DFT results

compound & space group & system & functional & remark & result & measured \\
\hline
As2Te2Se & R-3m & - & r²SCAN+rVV10 & - & electric field gradient (EFG) V_zz at arsenic nuclei 0.86 ×10²¹ V/m²; η_Q(As) 0.00; absolute value of the nuclear quadrupole coupling constant of arsenic 6.49 MHz; As NQR frequency ν_NQR (highest line) 3.25 MHz; electric field gradient (EFG) V_zz at tellurium nuclei -7.40 ×10²¹ V/m²; η_Q(Te) 0.00 & - \\
As4GeZn2 & Pnma & - & DFT-r2SCAN & - & ⟨q_Bader⟩(Zn) 0.61 e; ⟨q_Bader⟩(Ge) 0.45 e; ⟨q_Bader⟩(As) -0.42 e & - \\
BaOsO5 & Imm2 & 189Os Mössbauer spectrum & DFT-r2SCAN & - & osmium isomer shift δ_IS (rel. to Ir-189 source) -3.14 mm/s & - \\
Al4Mo2Sc & I4/mmm & - & DFT-r2SCAN & - & volume 16.5 Å³ per atom & - \\
MnRhAs & P4/nmm & - & DFT-r2SCAN & - & maximum sphere-projected spin moment 2.93 μ_B & MnRhAs (hexagonal Fe2P-type, P-62m): ordered moment = 3.55 μB (for Mn, 6 K, neutron diffraction) \\
Fe4Ni5Zn & Pmmm & - & DFT-r2SCAN & - & magnetic moment at the Zn site -0.04 μ_B & - \\
CeN6Pu2Sr3 & C2/m & - & DFT-HSE06 & - & calculated energy band gap 1.35 eV & - \\
Ca2IrO5Sr & Immm & - & r²SCAN shifted to the HSE06 gap & - & index of refraction for a-polarized light (589 nm) 0.04; refractive index n_b at 589 nm 2.10; refractive index along the c axis at 589 nm 2.13 & - \\
As3Ba2InPt4 & P-4m2 & - & DFT-r2SCAN & - & NN Pt–As separation 2.57 Å; NN Pt–In separation 2.68 Å; NN Ba–Pt separation 3.41 Å & - \\
Au2IrSc4Zn & R-3m & - & DFT-r2SCAN & - & bare Drude plasma energy 4.53 eV; lowest bare plasma energy over all polarisations 4.14 eV; energy of the lowest plasmon mode 12.62 eV; plasmonic quality factor −ε_1/ε_2 at 633 nm 0.22; solar absorptivity of the opaque material 42 %; visible transmittance T_vis at a film thickness of 10 nm 41 % & - \\
BaZnSn3 & I4mm & - & DFT-r2SCAN & - & B_0 46 GPa & - \\
BaCuScSe3 & Cmcm & - & DFT-r2SCAN & - & hole effective mass along the a axis 0.32 m_0; c-axis hole effective mass 0.94 m_0; hole effective mass along b 1.6 m_0 & - \\
In17Sr2 & R-3m & - & DFT-r2SCAN & - & plasma energy 4.33 eV; Fermi-surface rms average of v_F 7.26 ×10⁵ m/s; bulk resistivity × electron mean free path 20.2 ×10⁻¹⁶ Ω m²; ω_p,min 4.30 eV; highest plasma frequency ω_p in any direction 4.41 eV; resistivity–mean free path product along the best axis 19.7 ×10⁻¹⁶ Ω m² & - \\
Pd2SrZr & P4/mmm & - & DFT-r2SCAN & - & real part of the dielectric constant at a wavelength of 633 nm -3.7; Im(ε) at 633 nm 15 & - \\
Ba8Sb4OF2 & I4/mmm & - & r²SCAN+rVV10 & - & elastic constant C11 73.3 GPa; elastic constant C12 27.1 GPa; elastic constant C13 20.0 GPa; elastic constant C33 79.8 GPa; elastic constant C44 17.2 GPa; elastic constant C66 28.2 GPa & - \\
CeMnIrSi2 & I-4m2 & - & DFT-r2SCAN & - & NN Ir–Si separation 2.45 Å; NN Mn–Si separation 2.45 Å; NN Ce–Si separation 3.11 Å & - \\
C9H20Br5N & I-4 & - & r²SCAN+rVV10 & - & basal-plane hole effective mass 3.9 m_0; c-axis hole effective mass 2.0 m_0 & - \\
MgPaPuO6 & P-31c & - & r²SCAN+U & - & NN Mg–O separation 2.11 Å; NN Pu–O separation 2.14 Å; NN Pa–O separation 2.20 Å & - \\
CsMnTe3Tm & Cmcm & - & r²SCAN+rVV10 & 4f levels left out & calculated energy band gap 1.76 eV & - \\
AuMg2Sr2 & C2/c & - & DFT-r2SCAN & - & Fermi-level density of states 0.65 per eV per atom & - \\
MgRuSi & P4/nmm & - & DFT-r2SCAN & - & absorption cross section per unit volume of a small sphere in water from 400 to 700 nm 19 μm²/μm³; absorption cross section per unit volume of a small sphere in water from 700 to 1350 nm 4.4 μm²/μm³ & - \\
AuLa2Sn2 & C2/m & - & DFT-r2SCAN & - & Fermi-level DOS projected onto La 5d orbitals (per eV per La atom) 0.59; Fermi-level DOS projected onto La 4f orbitals (per eV per La atom) 0.067; Fermi-level DOS projected onto Au 5d orbitals (per eV per Au atom) 0.057; Fermi-level DOS projected onto Sn 5s orbitals (per eV per Sn atom) 0.022; Fermi-level DOS projected onto Sn 5p orbitals (per eV per Sn atom) 0.23 & - \\
Au2BaF8 & I-4 & - & DFT-r2SCAN & - & valence-band separation E_v1 − E_v2 0.00 eV & - \\
ordered Rb1.5K1.5Bi & P3m1 & - & r²SCAN+rVV10 & - & 4p-projected electron count per Rb site in the occupied bands 6.0; mean energy of the filled rubidium 4p states measured from the valence band edge -12.13 eV; 3p-projected electron count per K site in the occupied bands 6.0; mean energy of the filled potassium 3p states measured from the valence band edge -15.12 eV; 6s-projected electron count per Bi site in the occupied bands 1.8; mean energy of the filled bismuth 6s states measured from the valence band edge -8.98 eV & - \\
Ba2Pd6BSb & R-3m & - & DFT-r2SCAN & metallic, and in good metals electrons carry most of the heat & ratio of bulk to shear moduli (K/G) 3.13; longitudinal speed of sound 3.87 km/s; transverse sound velocity 1.83 km/s; average sound velocity 2.06 km/s; θ_D 224 K; minimum lattice thermal conductivity 0.56 W/m-K & - \\
Ho7FeI12 & R-3 & - & r²SCAN+rVV10 & - & hole effective density of states (Nv) at 300 K 8.5e+19 cm⁻³; ΔE to next VB (same spin) 0.05 eV; energy distance to the opposite-spin VBM 0.12 eV & - \\
Al3PtSi2Zr3 & P-62m & - & DFT-r2SCAN & - & Fermi-level density of states 0.62 per eV per atom & - \\
Y2Ni2Au & P4/mbm & - & DFT-r2SCAN & - & average Bader volume of Y 15.0 Å^3; average Bader volume of Ni 18.3 Å^3; average Bader volume of Au 27.4 Å^3 & - \\
Al2Se3 & P3m1 & - & r²SCAN+rVV10 & - & average Bader volume of Al 6.0 Å^3; average Bader volume of Se 34.3 Å^3 & - \\
FeH2Li2O10P2V & P-1 & - & r²SCAN+U & - & magnetic moment 0.00 μ_B/atom & - \\
CaMn2C2 & Fddd & - & DFT-r2SCAN & - & elastic constant C11 213 GPa; elastic constant C12 76.2 GPa; elastic constant C13 104 GPa; elastic constant C22 239 GPa; elastic constant C23 42.8 GPa; elastic constant C33 215 GPa & - \\
La3Te2S2 & C2/m & - & r²SCAN+rVV10 & - & electric field gradient (EFG) V_zz at tellurium nuclei 0.81 ×10²¹ V/m²; η_Q(Te) 0.46; electric field gradient (EFG) V_zz at sulfur nuclei -0.39 ×10²¹ V/m²; η_Q(S) 0.97; absolute value of the nuclear quadrupole coupling constant of sulfur 0.662 MHz; S NQR frequency ν_NQR (highest line) 0.379 MHz & - \\